Simulation summary

optB88-vdW predicts that trigonal Sn3S5Se [P3m1, #156] has a directionally averaged hole effective mass (harmonic mean) of 0.561 m₀.
vdW-DF-cx predicts that rock-salt ZrN (remark: without LO-TO splitting) has a maximum zone-center phonon frequency (no LO-TO splitting) of 502 cm-1.
DFT (PBEsol) predicts that hexagonal Co6TiSiGe5 [P6mm, #183] (under uniaxial strain of +1.5% in the [0001] direction) has a V/N of 12 Å³ per atom.
DFT (PBE) gives rhombohedral Cd2In3GaO8 [R-3m, #166] (-0.8% (0001) biaxial strain) a lattice parameter a of 6.473 Å, a lattice parameter c of 15.75 Å, a density of 6.686 g cm⁻³, an average nearest-neighbor distance of 2.118 Å, a minimum first-shell coordination distance d_min of O of 2.064 Å and a longest center-to-vertex distance in the O coordination polyhedron of 2.217 Å.
PET-OMat-S (machine-learned potential) gives trigonal Zr2InTe3 [P-3m1, #164] a lowest zone-centre optic mode frequency (negative when imaginary) of 44.53 cm-1.
DFT (PBE) predicts that trigonal Zn6Se5Te [P3m1, #156] has a V/N of 25 Å³ per atom.
DFT-LDA predicts that GeSi3O8 [C2] (-2.4% uniaxial strain along [100]) has a directionally averaged hole effective mass (harmonic mean) of 2.442 m₀.
DFT (PBEsol) predicts that monoclinic ordered Ga0.2Al0.8P [Cm, #8] has a calculated bandgap energy of 1.5 eV.
In experiments on PtPb (P63/mmc), the volume is 21.49 Å³/atom (diffraction). RPBE predicts that hexagonal PtPb [P63/mmc, #194] has a V/N of 24 Å³ per atom.
Experimentally, Li6NiCl8 (Fm-3m) has a = 10.235 Å (powder, X-ray diffraction). DFT (PBE) gives cubic Li6NiCl8 [Fm-3m, #225] a density of 2.351 g cm⁻³, an average nearest-neighbor distance of 2.501 Å, a lattice parameter a of 10.27 Å and an avg. NN distance at the Ni site (6 neighbors) of 2.423 Å.
DFT-LDA gives orthorhombic Hf2WMoO8 [Cmmm, #65] an electronic density of states near the Fermi level (within about 0.4 eV) of 0.495 states/eV per atom, a DOS spin polarization near EF of 6.53 % and a largest atomic spin magnetic moment of 1.620 μ_B.
SevenNet-0 (machine-learned potential) gives rhombohedral CdSrNF [R3m, #160] (remark: doubtful: it relaxed to a cell whose proportions differ from the given one's by over 8%) a C44 of 3.83 GPa and a Hill-averaged Poisson ratio of 0.321.